HfN6VW4 in No. 156 was studied in PET-OMat-S (machine-learned potential) (remark: not the ground state; without LO-TO splitting), where its maximum zone-center phonon frequency (no LO-TO splitting) equals 608 1/cm.
Within HSE06 hybrid DFT, wurtzite InAs in P63mc is found to have a calculated Eg^dir of 0.419 eV. In experiments on InAs (wurtzite, P63mc), the band gap is 0.44 eV (nanostructure, 300 K, polarized photocurrent spectroscopy).
Ru3W in No. 194 was studied in HSE06 hybrid DFT, where its density of states N(E) averaged over approximately EF ± 0.2 eV equals 0.858 states/eV per atom.
AgLaPtAu in R3m was studied in r2SCAN meta-GGA, where its theoretical density equals 11.87 g/cm³, its ⟨dNN⟩ equals 2.850 Å, its a-axis length equals 4.646 Å, its c equals 14.35 Å and its average distance from the Ag site to its 6 nearest neighbors equals 2.779 Å.
Ga4O7Sr in No. 15 was studied in vdW-DF2, where its formation energy from the elements equals -2.27 eV per atom.
Within DFT (PBEsol), Rb2BaSrSb2 in P-4m2 is found to have a Debye temperature from elastic wave velocities of 138.7 K.
Be2Hg2Se3Te in No. 160 was studied in N12, where its K0 equals 51 GPa.
BrCaI2K in No. 63 was studied in r2SCAN meta-GGA, where its formation energy from the elements equals -2.07 eV per atom.
Au4Cs3Na in No. 221 was studied in HSE06 hybrid DFT, where its formation energy from the elements equals -0.14 eV per atom.
F6InKNaRb in No. 216 was studied in PBEsol+D3, where its electron band mass equals 0.57 m_e.
Within GFN1-xTB (tight binding), AsB2P in No. 26 (+1.2% equibiaxial strain in (001)) is found to have a total energy per atom referenced to zero strain of 4.570 meV/atom and a ⟨σ∥⟩ (tension positive) of 4.747 GPa.
stibnite-type bismuth sulfide (+2.4% [010]/[100] shear strain) was studied in r2SCAN+D3(BJ), where its softest optical mode frequency at q = 0 (negative if unstable) equals 18.69 1/cm.